* alpha-Ga₄GeO₈, (010) plane strained biaxially by +2%: DFT (PBEsol) lattice constant a 12.49 Å, lattice constant b 2.981 Å, lattice constant c 9.598 Å, density 5.438 g/cm³, mean distance to the nearest neighbour 1.872 Å, shortest distance from Ga to its first shell of neighbours 1.829 Å; vs measured: Ga4GeO8 (C2/m): a = 12.169, b = 3.005, c = 9.414 Å (diffraction, on the paper's own axes)
* O4 Ta1 V1 (Cmmm), (100) plane strained biaxially by +0.5%: DFT (PBE) lattice constant a 6.605 Å, lattice constant b 6.775 Å, lattice constant c 3.051 Å, density 7.197 g/cm³, mean distance to the nearest neighbour 2.004 Å, shortest distance from V to its first shell of neighbours 2.009 Å
* PZT 50/50 (P4/mmm): DFT (PBE) lattice constant a 4.100 Å, lattice constant c 8.111 Å, density 7.912 g/cm³, mean distance to the nearest neighbour 2.162 Å
* As1 Ga2 In3 P4 (R3m): DFT (PBE) lattice constant a 4.122 Å, lattice constant c 50.53 Å, density 4.575 g/cm³, mean distance to the nearest neighbour 2.472 Å, shortest distance from As to its first shell of neighbours 2.514 Å, longest distance from As to its first shell of neighbours 2.670 Å
* WMoSSe3 (P3m1): PBE+D3(BJ) lattice constant a 3.245 Å, lattice constant c 12.60 Å, density 7.930 g/cm³, mean distance to the nearest neighbour 2.490 Å
* Sb2TiFeO6 (Pmm2): DFT (PBEsol) (remark: not the ground state) lattice constant a 3.612 Å, lattice constant b 7.461 Å, lattice constant c 4.826 Å, density 5.659 g/cm³, mean distance to the nearest neighbour 1.923 Å
* Ni2 Ru1 Sn1 (Fm3̄m): DFT (PBEsol) lattice constant a 5.972 Å, density 10.51 g/cm³, mean distance to the nearest neighbour 2.586 Å
* In3Ga2Sb5 (R3m): DFT (PBEsol) lattice constant a 4.497 Å, lattice constant c 55.19 Å, density 5.632 g/cm³, mean distance to the nearest neighbour 2.719 Å, shortest distance from In to its first shell of neighbours 2.786 Å, longest distance from In to its first shell of neighbours 2.821 Å
* ordered PbS₀.₂Te₀.₈ (I4/mmm), (001) plane strained biaxially by -1%: DFT (PBEsol) lattice constant a 4.450 Å, lattice constant c 31.69 Å, density 8.351 g/cm³, mean distance to the nearest neighbour 3.086 Å, shortest distance from Te to its first shell of neighbours 3.152 Å, longest distance from Te to its first shell of neighbours 3.302 Å
* Au3Ag3Sn2 (Pm): DFT (PBEsol) lattice constant a 5.323 Å, lattice constant b 3.033 Å, lattice constant c 9.326 Å, density 12.70 g/cm³, mean distance to the nearest neighbour 2.867 Å, β of the conventional cell 90.21 °
* Mo7 N8 Ru1 (P3̄m1): DFT (PBEsol) lattice constant a 2.831 Å, lattice constant c 22.52 Å, density 9.399 g/cm³, mean distance to the nearest neighbour 2.136 Å, shortest distance from Ru to its first shell of neighbours 2.204 Å, longest distance from Ru to its first shell of neighbours 2.204 Å
* cadmium metastannate (R32): DFT (PBE) lattice constant a 5.629 Å, lattice constant c 14.57 Å, density 6.954 g/cm³, mean distance to the nearest neighbour 2.129 Å, shortest distance from Cd to its first shell of neighbours 2.214 Å, longest distance from Cd to its first shell of neighbours 2.214 Å; vs measured: CdSnO3 (perovskite type, Pnma): density 7.615 g/cm³ (X-ray cell volume)
* Ga2SeS (P3m1), -1% uniaxial strain along [11-20]: PBE+D3(BJ) lattice constant a 3.692 Å, lattice constant c 31.34 Å, density 4.526 g/cm³, mean distance to the nearest neighbour 2.413 Å, shortest distance from S to its first shell of neighbours 2.373 Å, longest distance from S to its first shell of neighbours 2.381 Å
* Cd1 F6 Ni1 Rb1 (Imma): PBE+U lattice constant a 7.372 Å, lattice constant b 7.619 Å, lattice constant c 9.892 Å
* Al2 Ga1 In3 P6 (P3m1): DFT (PBEsol) lattice constant a 4.005 Å, lattice constant c 19.70 Å, density 3.968 g/cm³, mean distance to the nearest neighbour 2.425 Å, shortest distance from Al to its first shell of neighbours 2.354 Å, longest distance from Al to its first shell of neighbours 2.423 Å
* Fe1 K2 O6 Si2 (C222₁): PBE+U lattice constant a 6.610 Å, lattice constant b 9.996 Å, lattice constant c 10.38 Å
* As1 B2 Ga2 N3 (Pmm2), pressure: 2 GPa: rVV10 lattice constant a 3.091 Å, lattice constant b 6.649 Å, lattice constant c 5.415 Å, density 4.148 g/cm³, mean distance to the nearest neighbour 1.723 Å, shortest distance from B to its first shell of neighbours 1.481 Å
* ordered W₀.₅Mo₀.₅O₂ (Cm), pressure: 2 GPa: PBE+D3(BJ) lattice constant a 9.835 Å, lattice constant b 2.818 Å, lattice constant c 4.881 Å, density 8.559 g/cm³, mean distance to the nearest neighbour 2.032 Å, shortest distance from Mo to its first shell of neighbours 2.041 Å
* Hf1 O8 Si1 Sn2 (Cmm2): DFT (PBEsol) lattice constant a 6.555 Å, lattice constant b 6.570 Å, lattice constant c 6.173 Å, density 7.145 g/cm³, mean distance to the nearest neighbour 1.909 Å
* Hf2 Se10 Ta2 Ti1 (P3m1), (0001) plane strained biaxially by +1.5%: PBE+D3(BJ) lattice constant a 3.611 Å, lattice constant c 30.04 Å, density 7.618 g/cm³, mean distance to the nearest neighbour 2.623 Å, shortest distance from Ta to its first shell of neighbours 2.625 Å, longest distance from Ta to its first shell of neighbours 2.627 Å
* InGa2Al3N6 (P3m1), -1.6% biaxial strain in the (11-20) plane: DFT (PBEsol) lattice constant a 3.170 Å, lattice constant c 15.39 Å, density 5.125 g/cm³, mean distance to the nearest neighbour 1.910 Å, shortest distance from N to its first shell of neighbours 1.858 Å, longest distance from N to its first shell of neighbours 2.154 Å
* Pt2 S6 Sn1 (P3̄m1), (0001) plane strained biaxially by +1%: PBE+D3(BJ) lattice constant a 3.637 Å, lattice constant c 15.09 Å, density 6.734 g/cm³, mean distance to the nearest neighbour 2.462 Å, shortest distance from Sn to its first shell of neighbours 2.574 Å, longest distance from Sn to its first shell of neighbours 2.574 Å
* La2 Mg1 O6 Si1 (P4/mmm): DFT (r2SCAN) lattice constant a 3.828 Å, lattice constant c 7.534 Å, density 6.410 g/cm³, mean distance to the nearest neighbour 1.985 Å
* Ge1 Mg1 O6 Si1 Zn1 (R3), +1% uniaxial strain parallel to [0001]: DFT (PBE) lattice constant a 4.905 Å, lattice constant c 14.04 Å, density 4.879 g/cm³, mean distance to the nearest neighbour 1.866 Å, shortest distance from Ge to its first shell of neighbours 1.881 Å, longest distance from Ge to its first shell of neighbours 1.971 Å
* Ba1 Cl2 Hf1 O2 (P4mm): DFT (PBEsol) lattice constant a 3.754 Å, lattice constant c 7.972 Å, density 6.190 g/cm³, mean distance to the nearest neighbour 2.477 Å
* Co1 Mn2 O6 W1 (R3): PBE+U lattice constant a 5.312 Å, lattice constant c 14.41 Å
* Co3 Ni1 Pb1 Si1 (P3m1), -1% uniaxial strain parallel to [0001]: DFT (PBEsol) lattice constant a 3.941 Å, lattice constant c 5.676 Å, density 10.24 g/cm³, mean distance to the nearest neighbour 2.345 Å, shortest distance from Pb to its first shell of neighbours 2.607 Å, longest distance from Pb to its first shell of neighbours 3.169 Å
* B12 La1 Si1 (P4/mmm): DFT (PBEsol) lattice constant a 4.122 Å, lattice constant c 8.253 Å, density 3.514 g/cm³, mean distance to the nearest neighbour 1.845 Å
* CsSr2AsCl2 (P-6m2): DFT (PBEsol) lattice constant a 4.388 Å, lattice constant c 11.95 Å, density 3.783 g/cm³, mean distance to the nearest neighbour 3.172 Å, shortest distance from Cs to its first shell of neighbours 3.392 Å, longest distance from Cs to its first shell of neighbours 3.392 Å
* Al2 Mg1 S2 Se2 (I4₁md), (001) plane strained biaxially by +1.2%: DFT (PBEsol) lattice constant a 7.461 Å, lattice constant c 10.31 Å, density 3.477 g/cm³, mean distance to the nearest neighbour 2.465 Å, shortest distance from Mg to its first shell of neighbours 2.435 Å, longest distance from Mg to its first shell of neighbours 2.535 Å
* Hf2CO (R-3m): DFT (PBEsol) lattice constant a 3.229 Å, lattice constant c 15.87 Å, density 13.38 g/cm³, mean distance to the nearest neighbour 2.257 Å
* ScTaO4 (Cmc21), +1.2% uniaxial strain along [100]: DFT (r2SCAN) lattice constant a 3.778 Å, lattice constant b 15.51 Å, lattice constant c 5.216 Å, density 6.300 g/cm³, mean distance to the nearest neighbour 1.963 Å, shortest distance from Sc to its first shell of neighbours 2.084 Å